Calculated properties

At the DFT-HSE06 level, orthorhombic SrLuCuS2Se (Cmcm, orthorhombic) shows a computed band gap of 2.15 eV.
At the DFT-PBEsol level, rhombohedral Ca4Ni4Si3Ge (R3, rhombohedral) (+3% biaxial strain parallel to (0001)) shows a computed band gap of 0.00 eV.
At the DFT-PBEsol level, monoclinic LaCN2Cl (P21/m, monoclinic) (-3.6% biaxial strain parallel to (001)) shows a computed band gap of 3.23 eV.
According to DFT-HSE06, monoclinic La7YO12 (Pm, monoclinic) (biaxially strained by +1.6% in the (001) plane, cell otherwise fixed) has a computed band gap of 3.93 eV.
According to PBEsol+DMFT, tetragonal Pb2RuTaO6 (P4/mmm, tetragonal) (external pressure of 10 GPa) has a computed band gap of 0.00 eV.
At the DFT-PBEsol level, cubic BaCaSnBiO6 (F-43m, cubic) (external pressure of 12 GPa) shows a computed band gap of 0.00 eV.
At the DFT-r2SCAN level, MoZr5N5 (C2/m) shows a computed band gap of 0.00 eV.
According to DFT-HSE06, rhombohedral HgIn4P4S (R3m, rhombohedral) has a computed band gap of 1.16 eV.
At the HSEsol level, Ag2CdZn3Ga2S8 (P1) (+3% uniaxial strain along [010]) shows a computed band gap of 2.49 eV.
At the SCAN level, monoclinic Zn2GaAl3O8 (Cm, monoclinic) shows a computed band gap of 2.86 eV.
At the rev-vdW-DF2 level, SnSiSSe3 (P21/m) (on the lattice of SnGeSSe3) shows a computed band gap of 0.31 eV.
At the HSE06+D3(BJ) level, triclinic C3H6N8 (P-1, triclinic) (external pressure of 0.5 GPa) shows a computed band gap of 5.30 eV.
According to HSE06+D3(BJ), triclinic C9H6FeO8 (P-1, triclinic) (external pressure of 1.5 GPa) has a computed band gap of 3.69 eV.
At the GAM level, trigonal WMo2S2Se2Te2 (P3m1, trigonal) (P3m1 chemical order, 8% hetero-pairs) shows a computed band gap of 0.00 eV.
At the DFT-HSE06 level, cubic BaSrTiRuO6 (F-43m, cubic) (uniaxial strain ε = +3% along [111]) shows a computed band gap of 0.00 eV.
At the DD-RSH-CAM level, BaSr2CaZr2Ti2O12 (R3m) shows a computed band gap of 5.16 eV.
According to DFT-HSE06, monoclinic K4Pt2Te3Se (Cm, monoclinic) (-0.8% biaxial strain parallel to (100)) has a computed band gap of 1.68 eV.
According to LDA (VWN), monoclinic AsSb (C2/m, monoclinic) has a computed band gap of 0.00 eV. Experimentally, AsSb (R3m) has a band gap of 0 eV (metallic, no gap).
According to DFT-HSE06, tetragonal Ag2MgSnS4 (I-42m, tetragonal) has a computed band gap of 1.67 eV.
At the r2SCAN+rVV10 level, monoclinic AlGa3Sn4S4 (Pm, monoclinic) (external pressure of 4.5 GPa) shows a computed band gap of 0.00 eV.
At the MS-B86bl level, trigonal Hf3W2Se9Te (P3m1, trigonal) shows a computed band gap of 0.00 eV.
According to DFT (LDA), Fe3In (Pm-3n) (on the lattice of Fe3Cd) has a computed band gap of 0.00 eV.
According to r2SCAN+rVV10, monoclinic Al2Se5 (C2/m, monoclinic) (external pressure of 1.5 GPa) has a computed band gap of 1.54 eV.
At the DFT-HSE06 level, orthorhombic Ag2HgSnS2Te2 (Fmm2, orthorhombic) shows a computed band gap of 0.34 eV.